Simulation summary

compound & symmetry & system & experiment & method & average volume per atom [Å³ per atom] \\
\hline
Sr$_{2}$Ag$_{2}$NiO$_{2}$Se$_{2}$ & I4/mmm, tetragonal & - & - & DFT (PBEsol) & 17.4 \\
SbAsTe$_{3}$ & P2$_{1}$/m, monoclinic & - & - & DFT (PBEsol) & 30.8 \\
FeRh2Ge & Fm-3m & - & - & DFT (PBEsol) & 13.3 \\
HfTi$_{2}$Se$_{6}$ & P-31c, trigonal & - & - & r2SCAN+D3(BJ) & 22.9 \\
PtNi$_{7}$ & P-6m2, hexagonal & - & - & r2SCAN meta-GGA & 11.3 \\
PoSe$_{2}$ & R-3m, rhombohedral & - & - & DFT-LDA & 27.9 \\
VBSe & R-3m, rhombohedral & - & - & rVV10 & 13.6 \\
In$_{4}$NSb$_{3}$ & R3m, rhombohedral & at a pressure of 3 GPa & - & DFT (PBEsol) & 27.8 \\
Cd$_{4}$SnSiO$_{8}$ & P3m1, trigonal & - & - & HSE06 hybrid DFT & 14.3 \\
rock-salt VC & Fm-3m & - & volume = 9.14 Å³/atom (diffraction) & GFN1-xTB (tight binding) & 8.8 \\
Y$_{2}$S$_{3}$ & P-3m1, trigonal & - & Y2S3 (P21/m): volume = 23.57 Å³/atom (293 K, diffraction) & HSE06 hybrid DFT & 23.3 \\
CsMoBr6 & R-3m & - & - & HSE06 hybrid DFT & 38.3 \\